| Crystal | Symmetry | System | measured | Theory | Result |
|---|---|---|---|---|---|
| Zn$_{2}$MgO$_{3}$ | P6$_{3}$mc | under 12 GPa pressure | Zn2MgO3 (alloy, P63mc): band gap = 3.99 eV (film, optical transmission) | HSE06@PBE | calculated smallest valence-to-conduction band gap at the same k-point 3.424 eV |
| Zr$_{2}$HfN$_{3}$ | P2/m | - | - | PET-MAD-S 1.6 (machine-learned potential) | volume 12.0 Å^3/atom |
| Re$_{7}$VGeSi$_{13}$ | Cm | - | - | PBE | unit-cell parameter a 23.29 Å; b-axis lattice constant 3.151 Å; cell length c 8.403 Å; lattice parameter β (conventional cell) 92.40 ° |
| beta-Sn$_{3}$N$_{4}$ | P6$_{3}$/m | -3% equibiaxial strain in (0001) | unstrained Sn3N4 (γ, spinel, Fd-3m): band gap = 1.55 eV | PBE | calculated bandgap 0.16 eV |
| Au$_{2}$NaCs | P4/mmm | - | - | PBEsol+D3(BJ) | mean density of states in a window of roughly ±0.2 eV centred on E$_{F}$ 0.083 states/eV per atom |
| HfCdBr$_{6}$ | R3 | - | - | PBE+D3(BJ) | formation energy per atom -1.42 eV/atom |
| Ta2S5 | I4/mmm | - | - | PBE | formation energy per atom -0.54 eV/atom |
| AlIn$_{2}$Sb$_{3}$ | P3m1 | - | - | r2SCAN | bulk modulus B$_{0}$ 48 GPa |
| Cu$_{3}$AsS$_{4}$ | Pmn2$_{1}$ | -1% equibiaxial strain in (001) | - | PBE | strain energy per atom 1.916 meV per atom; mean in-plane stress (negative in compression) -1.515 GPa |
| ZrCSi | Fdd2 | under 1.5 GPa pressure | - | PBE | crystal density 5.112 g/cm3; mean nearest-neighbor separation 2.024 Å |
| Ag$_{7}$Nb | Im-3m | - | - | r2SCAN | volume 17.6 Å^3/atom |
| AlAg | R-3m | using the InAl cell parameters | - | PBE | mean density of states in a window of roughly ±0.2 eV centred on E$_{F}$ 0.424 states/eV per atom; average v$_{F}$ 10.13 10⁵ m/s |